{"formula": "beta-As2Te3", "case": "-1.5% uniaxial strain along [0001]", "xc": "r²SCAN+D3(BJ)", "V/N [Å^3/atom]": 27.8, "observed": "unstrained As2Te3 (C2/m): volume = 28.25 Å³/atom (diffraction)"}
{"formula": "B4ScV", "sg": "Immm", "xc": "DFT (r2SCAN)", "V/N [Å^3/atom]": 8.8}